formula; space group; system; functional; volume [Å³ per atom]; lab value
K₄LiInF₈; C2/m, #12; -; PBE+D4; 17.1; -
TiTaNbC3; I4mm; -0.8% biaxial strain in the (001) plane; CHGNet 0.3.0 (machine-learned potential); 10.9; -
CdZnS2; P3m1; -; SevenNet-0 (machine-learned potential); 23.1; -
Y2ScAlO6; Fm-3m; -; GGA-PBE; 11.5; -
Al3As2Sb; P3m1; -; RPBE; 26.5; -
Mn3Fe3Ga2; Amm2; +1.5% biaxial strain in the (010) plane; SevenNet-0 (machine-learned potential); 12.3; -
SiS₂; P6₃/mmc, #194; -; optB88-vdW; 18.4; SiS2 (I-42d): volume = 21.34 Å³/atom (diffraction)
Rb₂VPAs; Immm, #71; at p = 4.5 GPa; GGA-PBEsol; 24.1; -